DFT results

According to PBEsol, GaAl2Sb3 (P3m1, trigonal) has a density of 4.650 g/cm³, a mean distance to the nearest neighbour of 2.659 Å, a lattice constant a of 4.351 Å, a lattice constant c of 10.65 Å and a mean distance from the Sb site to its 4 nearest neighbours of 2.664 Å.
According to LAK, CaNi5 (P6/mmm, hexagonal) (with the lattice vectors of CaZn5) has a density of states within about 0.2 eV of the Fermi level of 1.175 states/eV per atom, a spin polarisation near the Fermi level of -74.93 % and a largest spin moment on one atom of 0.842 μB.
At the PBE level, SnO2 (P3221, trigonal) shows an energy relative to the rutile structure of 314.9 meV/atom.
At the r2SCAN level, beta-WSi2 shows a volume of 13.4 Å³/atom. When WSi2 (I4/mmm) is measured, the volume is 13.48 Å³/atom (diffraction).
According to PBEsol, a 2D sheet of PbSe has an ionization potential of 4.42 eV.
At the PET-OMAD-S+D3(BJ) (machine-learned potential) level, ordered YSc0.5Ga0.5N2 (P2/m, monoclinic) shows a lowest optical phonon at the zone centre (negative if imaginary) of -57.26 cm⁻¹.
According to WC, SrHfO3 (R3m, rhombohedral) has an electron effective mass of 0.46 m_e.
According to PBE, zinc-blende CrSb (F-43m) has a magnetic moment of 1.50 μB/atom.
At the r2SCAN level, a 2D sheet of ordered In0.75Ga0.25Se0.75S0.25 shows an electron effective mass of 0.21 m_e.
At the PBE level, TiSiO4 (C2, monoclinic) shows a theoretical band gap of 3.67 eV.
At the B3LYP level, ordered Sn0.75Ge0.25O (Cm, monoclinic) (at p = 3 GPa) shows a theoretical smallest direct gap of 2.822 eV.
According to PBE, Sc3GaN4 (R-3m) has a hole mass (harmonic mean over directions) of 0.665 m_e, a shear modulus (Hill average) of 112.7 GPa, a Young's modulus (Hill average) of 284.5 GPa, an elastic constant C11 of 393.1 GPa and an elastic constant C12 of 119.9 GPa.